Compound; Space group; Functional; Remark; Result; measured
Ba5SrO2(CO4)2; P1; DFT-r2SCAN; -; "density 5.80 g/cm³; cohesive energy 5.63 eV/atom"; -
HgCoMn2Se4; Pmn21; DFT-r2SCAN; -; formation energy -0.6 eV per atom; -
RhPd8As; Cmcm; DFT-PBE; -; volume 16 Å³ per atom; -
KAuS; Cmcm, #63; DFT-HSE06; -; computed band gap 3.0 eV; -
SrSO4; Cmcm, #63; DFT-r2SCAN; -; volume 15 Å³ per atom; SrSO4 (Pnma): volume = 12.83 Å³/atom (diffraction)
wurtz-kesterite Li2ZnGeSe4; -; HSEsol; -; formation energy -0.9 eV per atom; -
Cu2SiSe3; Cc, #9; DFT-HSE06; -; volume 21 Å³ per atom; -
InPS4; I-4, #82; DFT-r2SCAN; -; volume 25 Å³ per atom; volume = 23.87 Å³/atom (diffraction)
Na2S; P63/mmc, #194; DFT-r2SCAN; -; volume 20 Å³ per atom; Na2S (Fm-3m): volume = 23.39 Å³/atom (diffraction)
Na3TaS4; P-421c, #114; DFT-HSE06; -; computed least direct gap 3.15 eV; -
Sm2MoSiO8; I-4; DFT-r2SCAN; 4f levels left out; computed band gap 2.6 eV; -
Ni5ZnGe2; Pmm2, #25; DFT-r2SCAN; -; net magnetic moment 0.0 μB per atom; -
PbSnS2; P21/m, #11; r2SCAN+rVV10; -; mass that the first step gives off as S 8.2 %; -
HgBr; I4/mmm, #139; r2SCAN+rVV10; -; "lowest optical vibration at Γ 37 cm⁻¹; highest vibration at Γ, with the longitudinal shift 209 cm⁻¹"; -
MgPt2Al; Fm-3m, #225; DFT-r2SCAN; -; formation energy -1.0 eV per atom; -
Cs3AgI4; I-43m; r2SCAN+rVV10; -; formation energy -1.4 eV per atom; -